DFT-PBE gives MnBi (P63/mmc) (-0.75% biaxial strain in the (11-20) plane) a total magnetic moment per atom of 1.80 μB/atom. As measured, MnBi (P63/mmc) has a net moment of 2.05 μB/atom (at 5 K, by magnetometry, on a single crystal).
SCAN gives NiO (Fm-3m) (+2.4% biaxial strain in the (001) plane) (remark: not the ground state; doubtful) a total magnetic moment per atom of 1.00 μB/atom.
DFT (LDA) predicts that Al4Cu3NiTi4 (Pm, monoclinic) has a total magnetic moment per atom of 0.15 μB/atom.
DFT-PBEsol gives α-MnO4S a total magnetic moment per atom of 0.83 μB/atom.
DFT-PBEsol gives AgCoCrFe (F-43m, cubic) a total magnetic moment per atom of 1.80 μB/atom.
DFT-r2SCAN gives Ni5Pt (P-3m1, trigonal) a total magnetic moment per atom of 0.64 μB/atom.
DFT-HSE06 predicts that ReTe2 (P-3m1, trigonal) has a total magnetic moment per atom of 0.74 μB/atom.
LDA (VWN) predicts that FePt2Ni9 (P4/mmm) (+2% biaxial strain in the (110) plane) has a total magnetic moment per atom of 0.75 μB/atom.
optB86b-vdW gives S4VW (P-6m2, hexagonal) a total magnetic moment per atom of 0.12 μB/atom.
vdW-DF-cx gives Li2IrO3 (C2/m) (+3% uniaxial strain along [001], other dimensions held) a total magnetic moment per atom of 0.17 μB/atom.
optB88-vdW predicts that BrClV (Cm, monoclinic) has a total magnetic moment per atom of 0.00 μB/atom.
DFT-r2SCAN predicts that CrN2Ta (Cm, monoclinic) (remark: not the ground state) has a total magnetic moment per atom of 0.74 μB/atom.
DFT (LDA) gives NiAs-type CrSb (P63/mmc) (+1% uniaxial strain along [11-20]) a total magnetic moment per atom of 1.39 μB/atom.
DFT (LDA) predicts that Cl2Cu (Pnnm, orthorhombic) (biaxially strained by -3% in the (010) plane) has a total magnetic moment per atom of 0.00 μB/atom.
DFT-PBE predicts that CoMo (P4/mmm, tetragonal) has a total magnetic moment per atom of 0.65 μB/atom.
WC gives HgMn4Pb (P-6m2, hexagonal) ((10-10) in-plane biaxial strain of +2.4%, no out-of-plane cell relaxation) a total magnetic moment per atom of 0.03 μB/atom.
optB88-vdW gives NbO8Ta2V (Imm2, orthorhombic) a total magnetic moment per atom of 0.25 μB/atom.
DFT (LDA) predicts that Cr2S3 (R-3, rhombohedral) (uniaxial strain ε = +0.8% along [0001]) has a total magnetic moment per atom of 0.00 μB/atom.
TPSS predicts that CaOsS3 (Pm-3m, cubic) has a total magnetic moment per atom of 0.43 μB/atom.
DFT (LDA) gives CuF4K2 (Fmmm, orthorhombic) (remark: not the ground state) a total magnetic moment per atom of 0.00 μB/atom.
DFT-PBEsol gives NiPt (P-6m2, hexagonal) (uniaxial strain ε = +3.6% along [0001]) a total magnetic moment per atom of 0.54 μB/atom. In the lab, unstrained NiPt (disordered, Fm-3m) shows a saturation moment per atom of 0.25 μB (disordered, vibrating sample magnetometer).
optB88-vdW gives Co2IrRh (Cm, monoclinic) (uniaxial strain ε = -2% along [010]) a total magnetic moment per atom of 0.51 μB/atom.
DFT-PBEsol predicts that CoCs2F6Li (R-3m, rhombohedral) (biaxially strained by +2% in the (0001) plane) has a total magnetic moment per atom of 0.40 μB/atom.
DFT-PBEsol predicts that CoMnPd3Pt3 (P-4m2, tetragonal) (uniaxial strain ε = -2.4% along [001]) has a total magnetic moment per atom of 0.94 μB/atom.